DFT results

Compound	Symmetry	System	Method	Cell volume per atom [Å³/atom]	expt.
HgBe3S2Se2	Pmm2, no. 25	under biaxial strain of -0.8% in the (001) plane	MACE-MPA-0 (machine-learned potential)	18.5	-
MgCdHgZnO4	Cm, no. 8	-	PET-OMat-S (machine-learned potential)	14.8	-
Sr2HfZrP4	P2/m	-	MACE-MPA-0 (machine-learned potential)	23.0	-
AlVO4	F-43m, no. 216	-	r2SCAN	20.9	-
Nb3S2	I4/mmm, no. 139	-	r2SCAN+D3(BJ)	16.9	-
SbTe5	P2/m, no. 10	-	PET-OMAD-S (machine-learned potential)	31.2	-
Y6CoO12	R-3	-	r2SCAN	13.1	-
SiS2	C2221	-	r2SCAN	24.0	SiS2 (I-42d): volume = 21.34 Å³/atom (diffraction)
BaNi2Cd	R-3m	-	LDA	21.3	-
InGa2P2As	I-4m2, no. 119	-	PBEsol	22.6	-
Sn4Ge3Pb3	R3m, no. 160	-	PBEsol	32.9	-
GeSc2Te4	R-3m, no. 166	under biaxial strain of +1% in the (0001) plane	rVV10	30.5	-
K2GeClBr3	Immm	-	BEEF-vdW	35.5	-
MgHg6Se5Te2	R3m	-2.4% biaxial strain in the (0001) plane	PET-OMAD-S+D3(BJ) (machine-learned potential)	28.4	-
V3Si	Pm-3m, no. 221	-	PET-OMat-S (machine-learned potential)	13.2	V3Si (Pm-3n): volume = 13.15 Å³/atom (diffraction)
ScAlO3	Pmc21, no. 26	-	PBEsol	10.0	ScAlO3 (Pnma): volume = 9.30 Å³/atom (283 K, diffraction)